Computed values

At the DFT (r2SCAN) level, Zr3SiC (#63) shows a volume of 17 Å³/atom.
At the DFT (r2SCAN) level, Y5Ni19 (R-3m) shows a volume of 14 Å³/atom.
At the DFT (r2SCAN) level, YScAg6 (#12) shows a volume of 19 Å³/atom.
At the DFT (r2SCAN) level, GdHPo (#187) shows a volume of 21 Å³/atom.
According to DFT (r2SCAN), CaMgAu2 (R-3m) has a volume of 22 Å³/atom.
According to r2SCAN+rVV10, C12H38CuN16O12 (#2) has a volume of 8 Å³/atom.
According to DFT (r2SCAN), Y3MgC (Pm-3m) has a volume of 25 Å³/atom.
According to r2SCAN+rVV10, BaGeTe3 (#12) has a volume of 36 Å³/atom.
At the DFT (r2SCAN) level, In2SnS4 (#62) shows a volume of 23 Å³/atom.
According to r2SCAN+rVV10, Cs2ZnGeTe4 (#121) has a volume of 36 Å³/atom.
At the r2SCAN+U level, Sr4Ti3MoO12 (#12) shows a volume of 12 Å³/atom.
At the r2SCAN+rVV10 level, NaMgBr3 (#188) shows a volume of 27 Å³/atom.
At the r2SCAN+rVV10 level, Y8Sb3Te4 (#12) shows a volume of 30 Å³/atom.
At the r2SCAN+rVV10 level, C4H5LiO6 (#4) shows a volume of 9 Å³/atom. When C4H5LiO6 (P21) is measured, the volume is 9.36 Å³/atom (120 K, diffraction).
At the DFT (r2SCAN) level, Ca5Zn2Al (#140) shows a volume of 30 Å³/atom.
According to DFT (r2SCAN), LiAg2NpSe4 (P2/m) has a volume of 23 Å³/atom.
At the r2SCAN+rVV10 level, AgPbCl3 (#8) shows a volume of 28 Å³/atom.
According to r2SCAN+rVV10, Nd7AsBr12 (#148) has a volume of 32 Å³/atom.
At the DFT (r2SCAN) level, Ce6C2NCl3 (#12) shows a volume of 21 Å³/atom.
At the DFT (r2SCAN) level, K2BC3N3 (#43) shows a volume of 18 Å³/atom.
At the r2SCAN+U+rVV10 level, CsK2MnCl6 (P21/c) shows a volume of 30 Å³/atom.
At the DFT (r2SCAN) level, Sc3Mn2Ge3 (#193) shows a volume of 18 Å³/atom.
According to r2SCAN+rVV10, C7H13BF3N (#11) has a volume of 8 Å³/atom.
According to r2SCAN+rVV10, Tm2SiI2 (#166) has a volume of 31 Å³/atom.
At the r2SCAN+U level, K3CoF6 (#12) shows a volume of 16 Å³/atom.
According to DFT (r2SCAN), MgPdAu (#8) has a volume of 16 Å³/atom.
At the DFT (r2SCAN) level, Y2AuAs (Cmcm) shows a volume of 25 Å³/atom.
According to r2SCAN+rVV10, C16H14IN3O2 (P1) has a volume of 10 Å³/atom. Measurements on it find a volume of 10.90 Å³/atom (293 K, diffraction).
At the r2SCAN+rVV10 level, Ag5SbTe6 (#12) shows a volume of 25 Å³/atom.
According to DFT (r2SCAN), TlMn3S5 (#2) has a volume of 20 Å³/atom.
According to r2SCAN+rVV10, Rb5PaSe5 (#12) has a volume of 38 Å³/atom.
At the DFT (r2SCAN) level, Li2AgIn8 (#123) shows a volume of 23 Å³/atom.